Crystal & Space group & System & measured & Functional & Remark & Result \\
\hline
ReO3-type tungsten trioxide & - & +4.5% shear strain between [110] and [001] & - & MS0 & - & strain energy per atom 6.363 meV atom⁻¹; stress in shear 3.280 GPa \\
2H-molybdenum ditelluride & No. 194 & - & - & SCAN & doubtful & hole conductivity effective mass (directional harmonic mean) 1.419 m_e \\
BaPdSn$_{2}$ & No. 63 & - & - & DFT-PBEsol & - & V/N 26.7 Å³ per atom \\
AlHf$_{2}$O & No. 194 & - & - & DFT (r2SCAN) & - & V/N 15.4 Å³ per atom \\
CuO$_{2}$Tl & No. 194 & -1.5% biaxial strain in the (0001) plane & - & DFT (r2SCAN) & doubtful: the average over energy may be far from the value at the Fermi level itself, and can even change the other way & average DOS within approximately ±0.2 eV of the Fermi level 0.433 states/eV per atom \\
C$_{5}$Ge$_{4}$Si & No. 160 & at 2 GPa & - & r2SCAN+rVV10 & - & average DOS within approximately ±0.2 eV of the Fermi level 0.150 states/eV per atom \\
LaMnNP & No. 129 & spins alternating (110) planes & - & TM & - & average DOS within approximately ±0.4 eV of the Fermi level 0.499 states/eV per atom; largest atomic spin magnetic moment 0.792 Bohr magnetons \\
thionyl chloride (SOCl$_{2}$) & No. 14 & at 2 GPa & - & rev-vdW-DF2 & doubtful & hole conductivity effective mass (directional harmonic mean) 3.589 m_e \\
Mg3Hg2Te5 & I-4m2 & - & - & DFT (r2SCAN) & - & electron band mass 0.13 m_e \\
zinc-blende magnesium telluride & - & - & MgTe (P63mc): volume = 32.42 Å³/atom (diffraction) & optB86b-vdW & - & V/N 33.8 Å³ per atom \\
CuRh$_{8}$ & No. 139 & +1.5% shear strain between [001] and [100] & - & DFT (r2SCAN) & - & mean nearest-neighbour (NN) spacing 2.661 Å; shortest Cu nearest-neighbour distance 2.674 Å; largest Cu–ligand distance in the first coordination shell 2.707 Å \\
CdCu$_{2}$Ga$_{2}$S$_{6}$Zn & No. 1 & -1.2% biaxial strain in the (001) plane & - & DFT (LDA) & - & hole conductivity effective mass (directional harmonic mean) 0.386 m_e \\
Co$_{7}$Ir$_{2}$Ni & No. 156 & at 10 GPa & - & DFT (r2SCAN) & - & total magnetic moment per atom 1.41 Bohr magnetons per atom \\
Ge2SnS3 & P-3m1 & - & - & PET-MAD-S 1.6 (machine-learned potential) & - & c$_{44}$ 52.23 GPa; Poisson's ratio (Voigt–Reuss–Hill average) 0.250; longitudinal sound speed in the polycrystalline material 4.699 km s⁻¹; isotropic aggregate V$_{S}$ 2.714 km s⁻¹; Debye temperature from elastic constants 322.6 K \\
C23H11F5O2S2 & P-1 & at 0.5 GPa & C23H11F5O2S2 (P-1): a = 8.326, b = 9.951, c = 12.787 Å (293 K, X-ray diffraction, on the paper's own axes) & rVV10 & - & cell parameter a 8.040 Å; unit-cell edge length b 9.743 Å; lattice constant c 12.22 Å; crystallographic density D$_{x}$ 1.814 g/cm3; mean nearest-neighbour (NN) spacing 1.263 Å; shortest C nearest-neighbour distance 1.082 Å \\
CdMg$_{2}$Se$_{4}$Sn & No. 12 & -0.75% biaxial strain in the (010) plane & - & GW (G0W0@PBEsol) & - & calculated lowest direct bandgap 2.082 eV \\
AgAuIn$_{2}$Pd$_{2}$ & No. 156 & +3% biaxial strain in the (0001) plane & - & PET-OMat-S (machine-learned potential) & - & strain energy per atom 17.99 meV atom⁻¹; avg. in-plane stress (+ = tension) 5.109 GPa \\
Co$_{2}$FeGa & No. 225 & at 6 GPa & - & DFT-PBEsol & - & c$_{12}$ 206.0 GPa; c$_{44}$ 161.7 GPa; largest atomic spin magnetic moment 2.695 Bohr magnetons; Poisson's ratio (Voigt–Reuss–Hill average) 0.310; longitudinal sound speed in the polycrystalline material 6.431 km s⁻¹; isotropic aggregate V$_{S}$ 3.372 km s⁻¹ \\
In$_{2}$Ni$_{9}$Zn & No. 123 & - & - & PET-OMat-S (machine-learned potential) & - & V/N 12.5 Å³ per atom \\
V2GaC & P63/mmc & +0.5% uniaxial strain along [1-100] & - & DFT (r2SCAN) & - & V/N 11.8 Å³ per atom \\
GdF3 & P63/m & - & - & HSEsol & - & largest atomic spin magnetic moment 6.879 Bohr magnetons \\
CdHfPd$_{2}$ & No. 225 & - & - & r2SCAN-L & - & average DOS within approximately ±0.2 eV of the Fermi level 0.572 states/eV per atom; average electron speed at the Fermi level 5.717 10⁵ m/s \\
COTe & No. 160 & -1% uniaxial strain along [11-20] & - & rVV10 & doubtful: the differences between the cells may be largely numerical noise or rounding; without LO-TO splitting & highest phonon wavenumber at q = 0 (without LO–TO splitting) 1874 1/cm \\
AgFO$_{2}$Se & No. 11 & on the lattice of NaSeO2F & - & DFT-PBEsol & - & electron band mass 1.18 m_e \\
Ge$_{4}$IrPd$_{2}$ & No. 2 & - & - & DFT (LDA) & - & calculated band-gap energy 0.00 eV \\
H$_{6}$MgSr$_{2}$ & No. 164 & +1% uniaxial strain along [11-20] & - & hybrid DFT (HSE06) & doubtful & electron band mass 0.39 m_e \\
LiOsCl6 & R-3 & - & - & DFT (r2SCAN) & - & formation energy -0.94 eV/atom \\
Bi$_{2}$Ru & No. 58 & - & - & hybrid DFT (HSE06) & - & V/N 23.5 Å³ per atom \\
Mn6CN2 & P-31m & at 10 GPa & - & hybrid DFT (HSE06) & - & total magnetic moment per atom 2.20 Bohr magnetons per atom \\
rhombohedral AlBiO$_{3}$ & - & -1% biaxial strain in the (10-10) plane & - & evGW0@PBEsol & doubtful: the step to a band edge, which was taken from another method's bands, may not hold here & calculated band-gap energy 3.88 eV \\
C14H24Si2 & C2/m & at 1.5 GPa & - & DFT (LDA) & - & calculated band-gap energy 4.45 eV \\
O$_{4}$Pb$_{3}$Zn & No. 38 & - & - & DFT (r2SCAN) & - & hole conductivity effective mass (directional harmonic mean) 1.708 m_e; median energy of optical transitions 4.855 eV \\